| compound | space group | case | experiment | functional | remark | result |
|---|---|---|---|---|---|---|
| monoclinic MgY3Ni8 | Cm | V_{Y}[0] (next to 3 Mg, 12 Ni and 1 Y), 36-atom cell | - | PBEsol | doubtful: it relaxed to a cell whose proportions differ from the given one's by over 8% | density of states within about 0.4 eV of the Fermi energy 0.884 states/eV per atom |
| triclinic InSb2Se | P-1 | (100) facet, 8.0 Å film | - | BLYP | doubtful: it includes the strain energy of another functional's geometry | surface energy σ 0.20 J/m² |
| GaBi2 | I4/mmm | - | - | MACE-MPA-0 (machine-learned potential) | - | bulk modulus B_0 50 GPa |
| cubic Rb2LiInF6 | Fm-3m | V_{Rb}[0], 40-atom cell | - | TASK | - | total spin magnetic moment of the cell 1 Bohr magnetons; maximum spin magnetic moment on a single atom 0.045 Bohr magnetons |
| cubic GdHg | Pm-3m | - | volume = 25.72 Å³/atom (diffraction) | PBEsol | - | atomic volume 25.1 A^3/atom |
| trigonal In5GaP4As2 | P3m1 | As_{i}[0], 36-atom cell | - | MS0 | doubtful | total spin magnetic moment of the cell 0.333 Bohr magnetons; maximum spin magnetic moment on a single atom 0.054 Bohr magnetons |
| CuTa2O6 | Imm2 | (100) surface, 8.5 Å film | - | r2SCAN+D3(BJ)-ATM | - | magnetization M 0.11 μB/atom |
| Zr8NO2 | P-3m1 | (10-10) surface, 17.5 Å film | - | PBEsol | - | surface energy σ 1.59 J/m² |
| trigonal Rh2Pt7 | P-31m | (10-10) facet, 4.1 Å film | - | r2SCAN | - | computed band gap E_g 0.00 eV |
| Cu2HgBr3I | Cm | neutral Br vacancy (site 1 of 2), 35-atom cell | - | r2SCAN | doubtful: a missing or small moment may come from starting with too little spin, or none | computed largest E_g near the Fermi energy 0.854 eV |
| tetragonal BaAuAgGe2 | I-4m2 | Au_{i}[0], 25-atom cell, from the pure elements | - | PBEsol | - | E_form 1.72 eV |
| tetragonal LaAu4 | I4/mmm | (001) facet, 4.8 Å film | - | r2SCAN+SOC | doubtful | vacuum work function 3.98 eV |
| monoclinic TiNb5 | C2/m | W_{Ti}, 1 in 4 | - | r2SCAN | - | density of states within about 0.4 eV of the Fermi energy 1.356 states/eV per atom |
| rhombohedral Hg2Zn5S6Te | R3m | Bi_{S} (site 2 of 6), 1 in 18 | - | r2SCAN | doubtful: the moment doesn't fit the electron count, so bands are partly filled on this k-mesh | computed highest occupied to lowest unoccupied eigenvalue gap 0.000 eV |
| tetragonal Hf6TiN7 | I4/mmm | - | - | MACE-MPA-0 (machine-learned potential) | - | bulk modulus B_0 280 GPa |
| BaCaMgAu2 | I-4m2 | Cd substituting for Mg, 1 in 5 | - | HSE06 | - | ΔE_sub -0.14 eV |